Mg5ZnS3Se3 [R3] / OFR2 / mean atomic volume 23.4 A^3/atom
BiSbSeTe2 [R-3m] / rVV10 / formation enthalpy -0.24 eV atom⁻¹
TiCoAgCu [P4mm], at 6 GPa / r2SCAN meta-GGA / bulk resistivity × MFP, basal plane 10.23 10⁻¹⁶ Ω m² / c-axis resistivity scaling figure of merit (ρ0λ) 12.16 10⁻¹⁶ Ω m²
Na2RuZnC6N6 [Fm-3m] / revPBE0 / calculated energy gap 4.70 eV
ordered Ba0.25Ca0.75Ge2 [R32], -4.5% uniaxial strain along [0001], other dimensions held / DFT-LDA / strain energy per atom 16.43 meV per atom / uniaxial normal stress (compression negative) -5.130 GPa
ZrGe [Cm], at 3 GPa / HSE06 hybrid DFT / density of states N(E) averaged over approximately EF ± 0.2 eV 0.387 states/eV per atom
W3C2 [R-3c] / r2SCAN meta-GGA (remark: doubtful) / bulk resistivity at room temperature 85.0 uOhm cm
WPt2 [Immm], -2.25% uniaxial strain along [100] / r2SCAN meta-GGA / density of states N(E) averaged over approximately EF ± 0.2 eV 0.524 states/eV per atom / ⟨vF⟩ 6.014 10⁵ m/s / uniaxial normal stress (compression negative) -10.48 GPa
Al2C3 [C2/m], on the lattice of Mg2C3 / MGGAC / density of states N(E) averaged over approximately EF ± 0.2 eV 0.255 states/eV per atom
KScZr2O6 [Imm2] / PBEsol+U / calculated energy gap 3.64 eV
Rb2BaThSe4 [P2/m] / r2SCAN meta-GGA / calculated minimum direct energy gap 2.370 eV
SrPbF4 [R-3m] / DFT (PBEsol) / mh* (harmonic average over directions) 4.766 m₀ / G_Hill 28.67 GPa / aggregate Young's modulus Y (VRH) 76.32 GPa / elastic modulus C11 112.2 GPa / elastic modulus C12 55.59 GPa
ordered Sc0.5Ga0.125Al0.375N [R3m] / r2SCAN+D3(BJ) / average electron effective mass 0.41 m₀
Ti2Ru3Ni [R-3m] / r2SCAN meta-GGA / mass per unit volume 8.812 g/cm³ / mean nearest-neighbour distance 2.588 Å / unit-cell edge length a 5.020 Å / lattice parameter c 11.86 Å / average distance from the Ti site to its 16 nearest neighbors 2.941 Å
TiS2 [P42/mnm] / DFT-LDA / mean atomic volume 18.4 A^3/atom [experimental value: TiS2 (C2/m): volume 39.12 Å³/atom (diffraction)]
Ta2GaC [R3m] / PET-OMat-S (machine-learned potential) / formation enthalpy -0.54 eV atom⁻¹
Ag2HgSnS2Te2 [Fmm2] / r2SCAN meta-GGA / mean atomic volume 29.2 A^3/atom
L12 Pd3Ag / MVS (remark: doubtful) / ⟨vF⟩ 2.956 10⁵ m/s
ordered BiPTe2I0.5Br1.5 [Cm] / HSE06+D3(BJ) / calculated energy gap 0.85 eV
Sn4Ge3PbSi2 [R3m] / r2SCAN meta-GGA / mean atomic volume 28.8 A^3/atom
ordered Si0.5Ge0.5 [Cm], at 3 GPa / HISS+SOC / calculated minimum direct energy gap 1.794 eV
In4Co4BiSb3 [P-43m], +2% uniaxial strain along [110], other dimensions held / DFT (PBEsol) (remark: without LO-TO splitting) / highest phonon wavenumber at q = 0 (without LO–TO splitting) 193 cm-1
PdFeOTe [P4/nmm] / MACE-MPA-0 (machine-learned potential) (remark: doubtful: this method may have relaxed the cell to another structure than the given one) / G_Hill 22.76 GPa / aggregate Young's modulus Y (VRH) 63.04 GPa
ordered K2S0.5Se0.5 [P4/mmm] / r2SCAN meta-GGA / average electron effective mass 0.36 m₀